Simulation summary

InGa3S4 [P3m1]; PBE+D3(BJ); me* 0.18 m_e
AgCuIn [I4mm, #107], +0.5% uniaxial strain parallel to [001]; GGA-PBE; mean density of states in a window of roughly ±0.2 eV centred on EF 0.254 states/eV per atom; average electron speed at the Fermi level 11.83 10⁵ m/s
CoNi2Ge6 [I4/mmm]; GGA-PBEsol; mean atomic volume 15 Å^3/atom
MgZnTe2 [P3m1]; DFT-LDA; computed E_gap 1.3 eV
Sr4V6WO16 [I-43m, #217]; PBE+U; highest spin moment of any atom 1.900 μ_B
CaGaN [P4/nmm], -1.6% biaxial strain in the (001) plane; DFT-LDA; mean atomic volume 15 Å^3/atom [experimental value: unstrained CaGaN (P4/nmm): volume = 16.05 Å³/atom (diffraction)]
W3MoO12 [Pmm2], +2.4% uniaxial strain along [010], other dimensions held; GGA-PBE (remark: doubtful); me* 0.24 m_e
RuNiAl2 [P4/mmm, #123], ε_biax = +1.6% in the (001) plane; GGA-PBE; lattice parameter a 3.050 Å; lattice parameter c 5.663 Å; volumetric mass density 6.737 g/cm^3; ⟨dNN⟩ 2.577 Å; shortest Al nearest-neighbour distance 2.575 Å; longest Al–neighbour distance in the first coordination sphere 3.050 Å
GeSnO2 [P4mm, #99]; r²SCAN; mean atomic volume 16 Å^3/atom
Ag3In3Sn2 [Pmm2, #25], pressure: 2 GPa; DFT-LDA; mean density of states in a window of roughly ±0.2 eV centred on EF 0.350 states/eV per atom
VCuI2F [C2/m, #12]; DFT-LDA (remark: doubtful: it includes the strain energy of another functional's geometry); E_form -0.8 eV/atom
MnFeCoNi [Pmm2], -0.8% biaxial strain in the (001) plane; GGA-PBEsol; net magnetization 0.9 μ_B/atom [experimental value: unstrained MnFeCoNi (fcc, Fm-3m): saturation moment per atom = 0.19 μB (as-cast, not at 0 K)]
GeHf2N4 [R3m]; SevenNet-0 (machine-learned potential); lowest optical phonon frequency at Γ (imaginary shown as negative) 41.19 cm-1
RuCoCdAl [P4mm, #99]; TPSS; net magnetization 0.3 μ_B/atom
MgZn2Te3 [Imm2, #44]; PBE+D3; hole effective mass (harmonic mean over directions) 0.252 m_e
GaAlO3 [Cm, #8], ε_biax = +2% in the (100) plane; SevenNet-l3i5 (machine-learned potential); energy difference ΔE with respect to the unstrained lattice 6.465 meV per atom; average in-plane stress (σxx + σyy)/2 (tensile > 0) 4.959 GPa
triclinic NiV2O6, +2% [001] uniaxial strain, lateral dimensions fixed; PET-OMat-S (machine-learned potential); energy difference ΔE with respect to the unstrained lattice 2.386 meV per atom; uniaxial stress (tension positive) 3.225 GPa
Ho8CoGa3 [P6_3mc, #186]; GGA-PBE; mean atomic volume 25 Å^3/atom
Zn2SnSiN4 [Pc, #7]; MACE-MPA-0 (machine-learned potential); lowest optical phonon frequency at Γ (imaginary shown as negative) 105.0 cm-1
bcc Fe [Im-3m, #229]; PW91; mean density of states in a window of roughly ±0.2 eV centred on EF 0.965 states/eV per atom; average electron speed at the Fermi level 3.990 10⁵ m/s; electron spin polarization in an energy window around EF 46.71 %; highest spin moment of any atom 2.221 μ_B [experimental value: ordered moment = 2.2 μB (for Fe, neutron scattering)]
GeSi2N4 [Pm, #6], ε_biax = -2.4% in the (100) plane; GGA-PBE; lattice parameter a 7.873 Å; lattice parameter b 2.924 Å; lattice parameter c 7.653 Å; volumetric mass density 3.968 g/cm^3; ⟨dNN⟩ 1.748 Å; shortest Ge nearest-neighbour distance 1.813 Å
CuIn [P3m1, #156]; PET-MAD-S 1.6 (machine-learned potential) (remark: doubtful: it relaxed to a cell whose proportions differ from the given one's by over 8%); E_form 0.2 eV/atom
Sc4In3YN8 [Pm]; HSE; computed direct gap Eg,dir 2.091 eV
Pt2GeSi [P2_1/m, #11]; r²SCAN; mean density of states in a window of roughly ±0.2 eV centred on EF 0.226 states/eV per atom